Calculated properties

1. Ac3SbSe3 [R3c, #161]: HSEsol volume 30.1 Å³/atom
2. Ba2InBSe5 [Pmc2_1, #26]: PBE volume 30.6 Å³/atom
3. MoAlB4 [Immm]: r2SCAN volume 8.6 Å³/atom
4. LiSrScF6 [C2, #5]: r2SCAN volume 13.6 Å³/atom
5. CsAlF4 [C2/c]: r2SCAN volume 17.6 Å³/atom [expt.: CsAlF4 (P-62m): volume 16.12 Å³/atom (diffraction)]
6. Ba2IrAuGe2 [P2_1, #4]: PBE volume 27.4 Å³/atom
7. CdNi(CN)2 [P31m, #157]: r2SCAN+rVV10 volume 13.6 Å³/atom
8. LuFeO3 [R3c, #161]: r2SCAN+U volume 11.6 Å³/atom [expt.: LuFeO3 (Pnma): volume 10.94 Å³/atom (diffraction)]
9. OsSbO4 [C2/c, #15]: r2SCAN volume 12.5 Å³/atom
10. CsYMnSe3 [Cmcm, #63]: r2SCAN+rVV10 volume 30.2 Å³/atom
11. PbCl2-type SnCl2: optB86b-vdW volume 25.9 Å³/atom [expt.: volume 26.49 Å³/atom (diffraction)]
12. RbHg4 [Cmmm, #65]: r2SCAN volume 34.1 Å³/atom
13. Ti3PdAl2 [R-3m]: r2SCAN volume 16.4 Å³/atom
14. Co4Pt [Pnma, #62]: PBE volume 12.0 Å³/atom
15. Ba2Fe2O5 [C2/m]: r2SCAN+U volume 15.3 Å³/atom
16. TlBa4Cu3O8 [I4/mmm, #139]: r2SCAN volume 16.7 Å³/atom